DFT results

formula	space group	expt.	theory	volume [Å³/atom]
trigonal Ba₂SrSn₃O₉	P3̄m1	-	GGA-PBE	14.3
monoclinic Mg₃Zn₂CdO₆	Pm	-	r²SCAN	12.5
tetragonal CdZnSe₂	P4̄m2	-	Stillinger-Weber (force field)	25.1
tetragonal Bi₂OS₂	P4/nmm	-	PBE+D3(BJ)	21.6
monoclinic ZrGe₂SiO₈	Pm	-	GGA-PBEsol	9.8
beta-niobium subcarbide	P3̄1m	-	GGA-PBE	14.3
Al4AsP3	P-43m	-	PET-MAD-S 1.6+D3(BJ) (machine-learned potential)	20.8
monoclinic Sn₃SiGe	Pm	-	GGA-PBEsol	29.1
tetragonal Rb₄SeS	P4/mmm	-	GGA-PBEsol	39.8
cubic InSn₃	Fm3̄m	-	PET-MAD-S 1.6 (machine-learned potential)	26.6
cubic CsHgBr₃	Pm3̄m	volume = 38.42 Å³/atom (diffraction)	PET-OMat-S (machine-learned potential)	36.8
Ti2CO6	C222	-	GGA-PBEsol	15.1
tetragonal K₂WBr₅Cl	I4mm	-	GGA-PBE	31.8
Al3Ga5Te2Se2S4	P1	-	GGA-PBE	27.3
monoclinic MgZnCd₈Se₁₀	Pm	-	DFT-LDA	26.2
monoclinic Pb₃Sn₂Se₃S₂	Cm	-	GGA-PBEsol	26.5